Calculated properties

We ran r2SCAN+rVV10 on RbPdHBr6 (P-1) and found that its volume is 29.4 Å³/atom.

When K2NaCaI5 (Cmc21) is calculated with r2SCAN+rVV10, the volume is 40.2 Å³/atom.

When Sc3NiSn2 (Pnma) is calculated with r²SCAN, the volume is 21.2 Å³/atom.

We ran r²SCAN on Hf2RhAu (C2/m) and found that its volume is 18.8 Å³/atom.

When YbOsSi (P4/nmm) is calculated with r²SCAN, the volume is 19.3 Å³/atom.

We ran r²SCAN on Ti4TaMn (C2/m) and found that its volume is 15.8 Å³/atom.

When CsBi3S5 (Pnma) is calculated with r2SCAN+rVV10, the volume is 28.9 Å³/atom. As measured, CsBi3S5 (Pnma) has a volume of 28.82 Å³/atom (diffraction).

When Pd5Zn2 (C2/c) is calculated with r²SCAN, the volume is 14.5 Å³/atom.

When La12Ir6Sn (Im-3) is calculated with r²SCAN, the volume is 29.9 Å³/atom.

When CsTl2AsO4 (Imm2) is calculated with r²SCAN, the volume is 21.5 Å³/atom.

When BeInPO4 (Pna21) is calculated with r²SCAN, the volume is 12.8 Å³/atom.

When SrAu3Al3 (Pmmn) is calculated with r²SCAN, the volume is 19.7 Å³/atom.

We ran r2SCAN+rVV10 on Cs2TlRhBr6 (Fm-3m) and found that its volume is 33.8 Å³/atom.

When C6H4N2S2 (P212121) is calculated with r2SCAN+rVV10, the volume is 12.0 Å³/atom. When it is measured, the volume is 12.85 Å³/atom (293 K, diffraction).

When LiTi3N4 (Cmmm) is calculated with r²SCAN, the volume is 9.3 Å³/atom.

We ran r²SCAN on Ti2NbZn2 (P-1) and found that its volume is 15.9 Å³/atom.